Simulation summary

Ca3CdO4 (Pmmn) (temperature: 300) was studied in PBEsol, where its largest principal value of the PBEsol BTE lattice thermal conductivity tensor at 300 K equals 21.65 W/m·K, its average lattice thermal conductivity of the isotopically pure crystal at 300 K (BTE, PBEsol) equals 13.00 W/m·K, its relative contribution of four-phonon processes to the scattering of heat-carrying modes at 300 K, from the Boltzmann transport equation with the PBEsol functional equals 7.4 %, its MFP above which phonons contribute half of κ_L at 300 K from the Boltzmann transport equation with PBEsol equals 116.3 nm, its phonon thermal conductivity in the a direction at 300 K from the BTE with PBEsol force constants equals 21.65 W/m·K and its PBEsol phonon thermal conductivity in the b direction at 300 K from Boltzmann transport theory equals 9.01 W/m·K.
Within PBEsol, Hf2InN (P63/mmc) (temperature: 300) (remark: without scattering by electrons; metallic, and in good metals electrons carry most of the heat; the lattice part leaves out scattering by electrons, so may be too high) is found to have a largest principal value of the PBEsol BTE lattice thermal conductivity tensor at 300 K of 25.07 W/m·K, an average lattice thermal conductivity of the isotopically pure crystal at 300 K (BTE, PBEsol) of 21.55 W/m·K, a phonon thermal conductivity in the a direction at 300 K from the BTE with PBEsol force constants of 25.07 W/m·K, a PBEsol phonon thermal conductivity in the b direction at 300 K from Boltzmann transport theory of 25.07 W/m·K and a c-axis lattice thermal conductivity at 300 K (BTE, PBEsol) of 10.97 W/m·K.
Ag₂HgSiTe₄ (I4̄) (temperature: 300) was studied in PBEsol, where its largest principal value of the PBEsol BTE lattice thermal conductivity tensor at 300 K equals 0.76 W/m·K, its average lattice thermal conductivity of the isotopically pure crystal at 300 K (BTE, PBEsol) equals 0.75 W/m·K, its relative contribution of four-phonon processes to the scattering of heat-carrying modes at 300 K, from the Boltzmann transport equation with the PBEsol functional equals 29.6 %, its MFP above which phonons contribute half of κ_L at 300 K from the Boltzmann transport equation with PBEsol equals 44.5 nm, its phonon thermal conductivity in the a direction at 300 K from the BTE with PBEsol force constants equals 0.76 W/m·K and its PBEsol phonon thermal conductivity in the b direction at 300 K from Boltzmann transport theory equals 0.76 W/m·K.
Within PBEsol, CaGa₄O₇ (C2/c) (temperature: 300) is found to have a largest principal value of the PBEsol BTE lattice thermal conductivity tensor at 300 K of 7.69 W/m·K, an average lattice thermal conductivity of the isotopically pure crystal at 300 K (BTE, PBEsol) of 5.74 W/m·K, a relative contribution of four-phonon processes to the scattering of heat-carrying modes at 300 K, from the Boltzmann transport equation with the PBEsol functional of 11.0 %, a MFP above which phonons contribute half of κ_L at 300 K from the Boltzmann transport equation with PBEsol of 30.0 nm, a phonon thermal conductivity in the a direction at 300 K from the BTE with PBEsol force constants of 4.84 W/m·K and a PBEsol phonon thermal conductivity in the b direction at 300 K from Boltzmann transport theory of 4.66 W/m·K.
chalcopyrite CuGaTe₂ (I4̄2d) (temperature: 300) was studied in PBEsol, where its largest principal value of the PBEsol BTE lattice thermal conductivity tensor at 300 K equals 12.95 W/m·K, its average lattice thermal conductivity of the isotopically pure crystal at 300 K (BTE, PBEsol) equals 13.22 W/m·K, its relative contribution of four-phonon processes to the scattering of heat-carrying modes at 300 K, from the Boltzmann transport equation with the PBEsol functional equals 17.0 %, its MFP above which phonons contribute half of κ_L at 300 K from the Boltzmann transport equation with PBEsol equals 188.3 nm, its phonon thermal conductivity in the a direction at 300 K from the BTE with PBEsol force constants equals 12.95 W/m·K and its PBEsol phonon thermal conductivity in the b direction at 300 K from Boltzmann transport theory equals 12.95 W/m·K. Measurements on it find a thermal conductivity of 0.064 W/(cm K), or 6.4 W/(m K) (chalcopyrite).
Within PBEsol, Ru2Si3 (Pbcn) (temperature: 300) is found to have a largest principal value of the PBEsol BTE lattice thermal conductivity tensor at 300 K of 4.22 W/m·K, an average lattice thermal conductivity of the isotopically pure crystal at 300 K (BTE, PBEsol) of 3.45 W/m·K, a relative contribution of four-phonon processes to the scattering of heat-carrying modes at 300 K, from the Boltzmann transport equation with the PBEsol functional of 20.4 %, a MFP above which phonons contribute half of κ_L at 300 K from the Boltzmann transport equation with PBEsol of 31.2 nm, a phonon thermal conductivity in the a direction at 300 K from the BTE with PBEsol force constants of 2.80 W/m·K and a PBEsol phonon thermal conductivity in the b direction at 300 K from Boltzmann transport theory of 3.11 W/m·K. When Ru2Si3 (Pbcn) is measured, the thermal conductivity is 4 W/(m K) (300 K, lattice part).
CdBeTe₂ (I4̄2d) (temperature: 300) was studied in PBEsol, where its largest principal value of the PBEsol BTE lattice thermal conductivity tensor at 300 K equals 7.18 W/m·K, its average lattice thermal conductivity of the isotopically pure crystal at 300 K (BTE, PBEsol) equals 6.99 W/m·K, its relative contribution of four-phonon processes to the scattering of heat-carrying modes at 300 K, from the Boltzmann transport equation with the PBEsol functional equals 14.8 %, its MFP above which phonons contribute half of κ_L at 300 K from the Boltzmann transport equation with PBEsol equals 178.5 nm, its phonon thermal conductivity in the a direction at 300 K from the BTE with PBEsol force constants equals 7.18 W/m·K and its PBEsol phonon thermal conductivity in the b direction at 300 K from Boltzmann transport theory equals 7.18 W/m·K.
Within PBEsol, Bi₃GaS₆ (Cmc2₁) (temperature: 300) is found to have a largest principal value of the PBEsol BTE lattice thermal conductivity tensor at 300 K of 1.04 W/m·K, an average lattice thermal conductivity of the isotopically pure crystal at 300 K (BTE, PBEsol) of 0.86 W/m·K, a relative contribution of four-phonon processes to the scattering of heat-carrying modes at 300 K, from the Boltzmann transport equation with the PBEsol functional of 14.2 %, a MFP above which phonons contribute half of κ_L at 300 K from the Boltzmann transport equation with PBEsol of 24.3 nm, a phonon thermal conductivity in the a direction at 300 K from the BTE with PBEsol force constants of 0.88 W/m·K and a PBEsol phonon thermal conductivity in the b direction at 300 K from Boltzmann transport theory of 0.67 W/m·K.
AgInTeSe (I2₁2₁2₁) (temperature: 300) was studied in PBEsol (remark: without scattering by electrons), where its largest principal value of the PBEsol BTE lattice thermal conductivity tensor at 300 K equals 1.39 W/m·K, its average lattice thermal conductivity of the isotopically pure crystal at 300 K (BTE, PBEsol) equals 1.36 W/m·K, its phonon thermal conductivity in the a direction at 300 K from the BTE with PBEsol force constants equals 1.36 W/m·K, its PBEsol phonon thermal conductivity in the b direction at 300 K from Boltzmann transport theory equals 1.39 W/m·K and its c-axis lattice thermal conductivity at 300 K (BTE, PBEsol) equals 1.33 W/m·K.
Na6OTe2 (P-3m1) (temperature: 300, grain: 20) was studied in PBEsol, where its largest principal value of the PBEsol BTE lattice thermal conductivity tensor at 300 K equals 1.11 W/m·K, its average lattice thermal conductivity of the isotopically pure crystal at 300 K (BTE, PBEsol) equals 0.98 W/m·K, its relative contribution of four-phonon processes to the scattering of heat-carrying modes at 300 K, from the Boltzmann transport equation with the PBEsol functional equals 18.7 %, its MFP above which phonons contribute half of κ_L at 300 K from the Boltzmann transport equation with PBEsol equals 6.8 nm, its phonon thermal conductivity in the a direction at 300 K from the BTE with PBEsol force constants equals 0.91 W/m·K and its PBEsol phonon thermal conductivity in the b direction at 300 K from Boltzmann transport theory equals 0.91 W/m·K.
Within PBEsol, 15R-ZnS (temperature: 300) is found to have a largest principal value of the PBEsol BTE lattice thermal conductivity tensor at 300 K of 36.45 W/m·K, an average lattice thermal conductivity of the isotopically pure crystal at 300 K (BTE, PBEsol) of 40.17 W/m·K, a relative contribution of four-phonon processes to the scattering of heat-carrying modes at 300 K, from the Boltzmann transport equation with the PBEsol functional of 27.0 %, a MFP above which phonons contribute half of κ_L at 300 K from the Boltzmann transport equation with PBEsol of 377.7 nm, a phonon thermal conductivity in the a direction at 300 K from the BTE with PBEsol force constants of 35.47 W/m·K and a PBEsol phonon thermal conductivity in the b direction at 300 K from Boltzmann transport theory of 35.47 W/m·K. When ZnS (wurtzite, P63mc) is measured, the thermal conductivity is 27 W/(m K) (in the basal plane).
wurtzite CdS (temperature: 300) was studied in PBEsol, where its largest principal value of the PBEsol BTE lattice thermal conductivity tensor at 300 K equals 13.34 W/m·K, its average lattice thermal conductivity of the isotopically pure crystal at 300 K (BTE, PBEsol) equals 13.10 W/m·K, its relative contribution of four-phonon processes to the scattering of heat-carrying modes at 300 K, from the Boltzmann transport equation with the PBEsol functional equals 38.1 %, its MFP above which phonons contribute half of κ_L at 300 K from the Boltzmann transport equation with PBEsol equals 140.2 nm, its phonon thermal conductivity in the a direction at 300 K from the BTE with PBEsol force constants equals 12.18 W/m·K and its PBEsol phonon thermal conductivity in the b direction at 300 K from Boltzmann transport theory equals 12.18 W/m·K. Experiment gives it a thermal conductivity of 14 W/(m K) (greenockite, in the basal plane).
Sr₃Al₃Ge₂SbO₁₄ (P321) (temperature: 300) was studied in PBEsol, where its largest principal value of the PBEsol BTE lattice thermal conductivity tensor at 300 K equals 2.53 W/m·K, its average lattice thermal conductivity of the isotopically pure crystal at 300 K (BTE, PBEsol) equals 2.03 W/m·K, its relative contribution of four-phonon processes to the scattering of heat-carrying modes at 300 K, from the Boltzmann transport equation with the PBEsol functional equals 16.0 %, its MFP above which phonons contribute half of κ_L at 300 K from the Boltzmann transport equation with PBEsol equals 8.8 nm, its phonon thermal conductivity in the a direction at 300 K from the BTE with PBEsol force constants equals 1.76 W/m·K and its PBEsol phonon thermal conductivity in the b direction at 300 K from Boltzmann transport theory equals 1.76 W/m·K.
alpha-Si₃N₄ (temperature: 300, grain: 20) was studied in PBEsol, where its largest principal value of the PBEsol BTE lattice thermal conductivity tensor at 300 K equals 142.68 W/m·K, its average lattice thermal conductivity of the isotopically pure crystal at 300 K (BTE, PBEsol) equals 122.39 W/m·K, its relative contribution of four-phonon processes to the scattering of heat-carrying modes at 300 K, from the Boltzmann transport equation with the PBEsol functional equals 1.8 %, its MFP above which phonons contribute half of κ_L at 300 K from the Boltzmann transport equation with PBEsol equals 534.9 nm, its phonon thermal conductivity in the a direction at 300 K from the BTE with PBEsol force constants equals 108.34 W/m·K and its PBEsol phonon thermal conductivity in the b direction at 300 K from Boltzmann transport theory equals 108.34 W/m·K. Experiment gives it a thermal conductivity of 59 W/(m K) (300 K).
ilmenite-type ZnSnO3 (R-3) (temperature: 300) was studied in PBEsol, where its largest principal value of the PBEsol BTE lattice thermal conductivity tensor at 300 K equals 6.68 W/m·K, its average lattice thermal conductivity of the isotopically pure crystal at 300 K (BTE, PBEsol) equals 6.31 W/m·K, its relative contribution of four-phonon processes to the scattering of heat-carrying modes at 300 K, from the Boltzmann transport equation with the PBEsol functional equals 13.0 %, its MFP above which phonons contribute half of κ_L at 300 K from the Boltzmann transport equation with PBEsol equals 42.5 nm, its phonon thermal conductivity in the a direction at 300 K from the BTE with PBEsol force constants equals 6.68 W/m·K and its PBEsol phonon thermal conductivity in the b direction at 300 K from Boltzmann transport theory equals 6.68 W/m·K.
Within PBEsol, wurtsalt ZnZrN₂ (temperature: 300) is found to have a largest principal value of the PBEsol BTE lattice thermal conductivity tensor at 300 K of 8.76 W/m·K, an average lattice thermal conductivity of the isotopically pure crystal at 300 K (BTE, PBEsol) of 8.25 W/m·K, a relative contribution of four-phonon processes to the scattering of heat-carrying modes at 300 K, from the Boltzmann transport equation with the PBEsol functional of 9.1 %, a MFP above which phonons contribute half of κ_L at 300 K from the Boltzmann transport equation with PBEsol of 20.7 nm, a phonon thermal conductivity in the a direction at 300 K from the BTE with PBEsol force constants of 8.76 W/m·K and a PBEsol phonon thermal conductivity in the b direction at 300 K from Boltzmann transport theory of 8.76 W/m·K.
Within PBEsol, ordered Ga₀.₅Al₀.₅Sb (R3m) (temperature: 300) is found to have a largest principal value of the PBEsol BTE lattice thermal conductivity tensor at 300 K of 32.15 W/m·K, an average lattice thermal conductivity of the isotopically pure crystal at 300 K (BTE, PBEsol) of 31.90 W/m·K, a relative contribution of four-phonon processes to the scattering of heat-carrying modes at 300 K, from the Boltzmann transport equation with the PBEsol functional of 24.3 %, a MFP above which phonons contribute half of κ_L at 300 K from the Boltzmann transport equation with PBEsol of 745.6 nm, a phonon thermal conductivity in the a direction at 300 K from the BTE with PBEsol force constants of 32.15 W/m·K and a PBEsol phonon thermal conductivity in the b direction at 300 K from Boltzmann transport theory of 32.15 W/m·K.
Bi₂O₂S (Pnnm) (temperature: 300) was studied in PBEsol, where its largest principal value of the PBEsol BTE lattice thermal conductivity tensor at 300 K equals 2.65 W/m·K, its average lattice thermal conductivity of the isotopically pure crystal at 300 K (BTE, PBEsol) equals 2.27 W/m·K, its relative contribution of four-phonon processes to the scattering of heat-carrying modes at 300 K, from the Boltzmann transport equation with the PBEsol functional equals 18.9 %, its MFP above which phonons contribute half of κ_L at 300 K from the Boltzmann transport equation with PBEsol equals 3.0 nm, its phonon thermal conductivity in the a direction at 300 K from the BTE with PBEsol force constants equals 2.65 W/m·K and its PBEsol phonon thermal conductivity in the b direction at 300 K from Boltzmann transport theory equals 1.52 W/m·K.
tetragonal ZrOS (P4/nmm) (temperature: 300, grain: 20) was studied in PBEsol, where its largest principal value of the PBEsol BTE lattice thermal conductivity tensor at 300 K equals 21.45 W/m·K, its average lattice thermal conductivity of the isotopically pure crystal at 300 K (BTE, PBEsol) equals 19.54 W/m·K, its relative contribution of four-phonon processes to the scattering of heat-carrying modes at 300 K, from the Boltzmann transport equation with the PBEsol functional equals 3.7 %, its MFP above which phonons contribute half of κ_L at 300 K from the Boltzmann transport equation with PBEsol equals 22.8 nm, its phonon thermal conductivity in the a direction at 300 K from the BTE with PBEsol force constants equals 21.45 W/m·K and its PBEsol phonon thermal conductivity in the b direction at 300 K from Boltzmann transport theory equals 21.45 W/m·K.
Zn₂SiS₄ (I4̄) (temperature: 300) was studied in PBEsol, where its largest principal value of the PBEsol BTE lattice thermal conductivity tensor at 300 K equals 10.82 W/m·K, its average lattice thermal conductivity of the isotopically pure crystal at 300 K (BTE, PBEsol) equals 10.77 W/m·K, its relative contribution of four-phonon processes to the scattering of heat-carrying modes at 300 K, from the Boltzmann transport equation with the PBEsol functional equals 6.8 %, its MFP above which phonons contribute half of κ_L at 300 K from the Boltzmann transport equation with PBEsol equals 183.7 nm, its phonon thermal conductivity in the a direction at 300 K from the BTE with PBEsol force constants equals 10.82 W/m·K and its PBEsol phonon thermal conductivity in the b direction at 300 K from Boltzmann transport theory equals 10.82 W/m·K.